At the r2SCAN level, Au1 Ni2 Sn1 (space group P4/mmm, tetragonal) ((001) plane strained biaxially by +2.4%) shows a mean atomic volume of 14.6 Å^3/atom. According to LDA, Al1 In1 O3 (space group Pm-3m, cubic) has a mean atomic volume of 9.7 Å^3/atom. According to SevenNet-0 (machine-learned potential), Ge2SSe3 (space group C2) (-1.2% biaxial strain in the (001) plane) has a mean atomic volume of 28.0 Å^3/atom. At the LDA level, F6 K2 Si1 (space group Fm-3m, cubic) ((111) plane strained biaxially by +0.5%) shows a mean atomic volume of 13.2 Å^3/atom. When unstrained F6 K2 Si1 (Fm-3m) is measured, the volume is 14.99 Å³/atom (diffraction).